SrCaNBr in R3m, #160 by r2SCAN => average volume per atom 22.5 A^3/atom
Zn$_{6}$S$_{5}$Te in Cm, #8, under uniaxial strain of +1% in the [010] direction by HSE06 => average volume per atom 21.4 A^3/atom
BaBiO$_{2}$Cl in I4mm, #107 by PET-OMat-S (machine-learned potential) => average volume per atom 23.3 A^3/atom
TiNb$_{2}$Sb in Ama2, #40 by PET-OMat-S (machine-learned potential) => average volume per atom 18.5 A^3/atom
Mg$_{2}$SiO$_{4}$ (magnesium orthosilicate) in Cmc2$_{1}$, #36, at 5 GPa by BLYP => average volume per atom 8.9 A^3/atom [experiment: Mg2SiO4 (Pnma) at ambient pressure: volume = 10.33 Å³/atom (298 K, diffraction)]
La$_{2}$NiP$_{2}$ in I4/mmm, #139, (100) in-plane biaxial strain of +1.5% by r2SCAN => average volume per atom 25.4 A^3/atom
SrMgPdGe2 in I-4m2 by PET-MAD-S 1.6 (machine-learned potential) => average volume per atom 20.9 A^3/atom
CoNi$_{2}$Cu in P4/mmm, #123 by HSE06 => average volume per atom 11.2 A^3/atom
KAgZn$_{3}$S$_{3}$O in Cm, #8 by SevenNet-0 (machine-learned potential) => average volume per atom 20.1 A^3/atom
SrO$_{2}$ (strontium peroxide) in Immm, #71, under uniaxial strain of -1% in the [100] direction by r2SCAN => average volume per atom 15.3 A^3/atom [experiment: unstrained SrO2 (I4/mmm): volume = 13.76 Å³/atom (diffraction)]
Ti$_{6}$Rh$_{2}$MnCo$_{3}$ in I4mm, #107 by PBEsol => average volume per atom 13.2 A^3/atom
ZrSiC$_{2}$ in P3m1, #156, at 10 GPa by SOGGA11 => average volume per atom 12.6 A^3/atom
Li$_{2}$CdSiSe$_{3}$Te in Cm, #8 by SevenNet-l3i5 (machine-learned potential) => average volume per atom 26.2 A^3/atom
PtPd$_{2}$ in Cmcm, #63, under uniaxial strain of -1.5% in the [001] direction by PET-OMat-S (machine-learned potential) => average volume per atom 15.3 A^3/atom
matlockite-type BaFCl by PET-MAD-S 1.6 (machine-learned potential) => average volume per atom 23.5 A^3/atom [experiment: volume = 23.25 Å³/atom (diffraction)]
NbRhSn in F-43m by WC => average volume per atom 19.3 A^3/atom [experiment: volume = 19.21 Å³/atom (diffraction)]
SnPbGe$_{7}$Si in Cm, #8 by r2SCAN+SOC => average volume per atom 25.2 A^3/atom
Cs$_{2}$AgRhH$_{6}$ in P$\bar{3}$m1, #164 by HISS => average volume per atom 18.3 A^3/atom
Al$_{3}$Zn$_{2}$Sn in P4/mmm, #123 by r2SCAN+SOC => average volume per atom 17.5 A^3/atom
AuAg3In2 in Amm2 by MACE-MPA-0 (machine-learned potential) => average volume per atom 19.5 A^3/atom
Ni$_{2}$PdZn$_{3}$ in P4/mmm, #123 by r2SCAN => average volume per atom 12.4 A^3/atom
Na$_{6}$S$_{2}$Se in I4/mmm, #139 by LDA => average volume per atom 22.9 A^3/atom
GaAl$_{2}$P$_{3}$ in Immm, #71 by HSE06 => average volume per atom 16.2 A^3/atom
Ca2AlSn3Ge4 in Cm by PET-MAD-S 1.6 (machine-learned potential) (remark: doubtful: it relaxed to a cell whose proportions differ from the given one's by over 8%) => average volume per atom 25.3 A^3/atom
MgLa$_{2}$TiO$_{6}$ in R$\bar{3}$, #148 by PBEsol => average volume per atom 12.0 A^3/atom [experiment: MgLa2TiO6 (P21/c): volume = 12.10 Å³/atom (diffraction)]
PbGe$_{4}$S$_{2}$Se$_{3}$ in R3m, #160 by PBEsol => average volume per atom 22.0 A^3/atom
Ga$_{2}$S$_{3}$ (gallium(III) sulfide) in Imm2, #44, (001) in-plane biaxial strain of +1% by PET-MAD-S 1.6 (machine-learned potential) => average volume per atom 22.1 A^3/atom [experiment: unstrained Ga2S3 (Cc): volume = 21.34 Å³/atom (294 K, diffraction)]
Hf$_{2}$CdN in Cmcm, #63 by PBEsol => average volume per atom 16.0 A^3/atom
Y$_{2}$O$_{3}$ (yttrium oxide) in Pbcn, #60, at 20 GPa by SevenNet-l3i5 (machine-learned potential) => average volume per atom 13.0 A^3/atom [experiment: Y2O3 (Ia-3) at ambient pressure: volume = 14.91 Å³/atom (diffraction)]
Rh5Sn in Cmmm by PBEsol => average volume per atom 14.4 A^3/atom
Hf$_{2}$Ta$_{3}$N$_{4}$ in P$\bar{3}$m1, #164 by SevenNet-0 (machine-learned potential) => average volume per atom 12.2 A^3/atom
RhSn2 in I4/mcm, +2% biaxial strain in the (001) plane by r2SCAN+D3(BJ) => average volume per atom 19.9 A^3/atom [experiment: unstrained RhSn2 (I4/mcm): volume = 19.25 Å³/atom (diffraction)]